Simulation summary

According to GGA-PBEsol, LaIrSi3 (I4mm) ((001) in-plane biaxial strain of -2%) has a volume per atom of 17.3 A^3/atom. Experiment gives unstrained LaIrSi3 (I4mm) a volume of 18.04 Å³/atom (diffraction).
According to r²SCAN+D3(BJ), ordered Ta0.5Nb0.5WSe4 (Pmm2) ((010) in-plane biaxial strain of -2.4%) has a volume per atom of 20.5 A^3/atom.
According to PET-OMAD-S (machine-learned potential), ordered Sn0.5Ge2Si0.5N4 (R3m) has a volume per atom of 10.2 A^3/atom.
At the rVV10 level, GeSb2Se4 (R3m) shows a volume per atom of 27.2 A^3/atom.
At the SevenNet-l3i5 (machine-learned potential) level, TlSnF3 (Pm-3m) (external pressure of 4.5 GPa) shows a volume per atom of 19.2 A^3/atom.
At the DFT-LDA level, WAsI (P-6m2) (at 1 GPa) shows a volume per atom of 20.5 A^3/atom.
According to GGA-PBE, hexagonal Ni2In (P6_3/mmc) has a volume per atom of 14.2 A^3/atom. Measurements on Ni2In (P63/mmc) find a volume of 13.56 Å³/atom (diffraction).
According to PET-OMat-S (machine-learned potential), ordered Si0.5Ge0.25Sn0.25 (P3m1) ((0001) in-plane biaxial strain of -1.5%) has a volume per atom of 24.3 A^3/atom.
According to optB88-vdW, In8Te3Se3S2 (P3m1) has a volume per atom of 32.9 A^3/atom.
According to vdW-DF-C09, ordered Mg0.5Zn0.5O (Ima2) (+1.5% strain applied along the [010] axis) has a volume per atom of 12.1 A^3/atom.
At the PW91 level, CdSnS2 (P4/mmm) shows a volume per atom of 22.7 A^3/atom.
At the PET-MAD-S 1.6+D3(BJ) (machine-learned potential) level, Sr2H2ClBr (P4mm) shows a volume per atom of 20.4 A^3/atom.